Simulation summary

Mg3GeO (space group Pm-3m) / PBEsol / enthalpy of formation: -1.1 eV/atom
ZnAuAs (space group P6_3mc) / RPA@r2SCAN (remark: doubtful: it includes the strain energy of another functional's geometry) / enthalpy of formation: -0.1 eV/atom
Sn2GeSe6 (space group P-3m1) / LDA / enthalpy of formation: -0.3 eV/atom
MgAgCl3 (space group P-31m) / LDA (remark: doubtful: it includes the strain energy of another functional's geometry) / enthalpy of formation: -1.4 eV/atom
In3Ga2Sb5 (space group C2/m) / PBEsol / enthalpy of formation: 0.0 eV/atom
SnZnY2O6 (space group C2/m) / SevenNet-l3i5+D3(BJ) (machine-learned potential) / enthalpy of formation: -2.6 eV/atom
W3TaSe6Te2 (space group P-6m2) / OFR2 (remark: doubtful: it includes the strain energy of another functional's geometry) / enthalpy of formation: -0.5 eV/atom
ZnCuSn2O6 (space group R3) / PBEsol / enthalpy of formation: -1.4 eV/atom
ZrGe (space group P63/mmc), started as wurtzite / LAK (remark: doubtful: it includes the strain energy of another functional's geometry) / enthalpy of formation: -0.4 eV/atom
In8CuPdNi2 (space group P422) / r2SCAN+rVV10 / enthalpy of formation: -0.2 eV/atom
Al6CuPtIr (space group P4mm) / r2SCAN / enthalpy of formation: -0.5 eV/atom
Ge2Bi2Te5 (space group P1), P1 order with 44% unlike pairs / HSE06 / enthalpy of formation: -0.1 eV/atom; vs experiment: Ge2Bi2Te5 (P-3m1): formation enthalpy -210 kJ/mol, or -0.2418 eV/atom (powder, 298 K, EMF of concentration cells)